According to DFT-LDA, IrCo2 in P-3m1 (+1.2% uniaxial strain along [0001]) (remark: not the ground state) has a net magnetization of 0.95 μB per atom.

At the PBEsol+U level, cubic perovskite SrCoO3 in Pm-3m shows a net magnetization of 0.65 μB per atom. In the lab, it shows a net moment of 0.5 μB/atom (on a bulk sample).

At the PBE+U level, Ni<sub>5</sub>BiO<sub>8</sub> in R-3m, no. 166 shows a net magnetization of 0.07 μB per atom.

According to DFT-LDA, Ba<sub>2</sub>HfVO<sub>6</sub> in P4/mmm, no. 123 has a net magnetization of 0.08 μB per atom.

At the GGA-PBEsol level, BaFe<sub>2</sub>ZrO<sub>6</sub> in P4/mmm, no. 123 shows a net magnetization of 0.51 μB per atom.

At the GGA-PBEsol level, dimanganese antimonide (Mn<sub>2</sub>Sb) in P4/nmm, no. 129 (remark: not the ground state) shows a net magnetization of 1.65 μB per atom. In experiments on it, the saturation moment per atom is 0.624 μB.

At the DFT-LDA level, CdCuW<sub>2</sub>O<sub>8</sub> in P2, no. 3 shows a net magnetization of 0.08 μB per atom.

According to rSCAN, dichromium pentafluoride (Cr<sub>2</sub>F<sub>5</sub>) in C2/c, no. 15 (-2.25% [010] uniaxial strain) has a net magnetization of 1.00 μB per atom.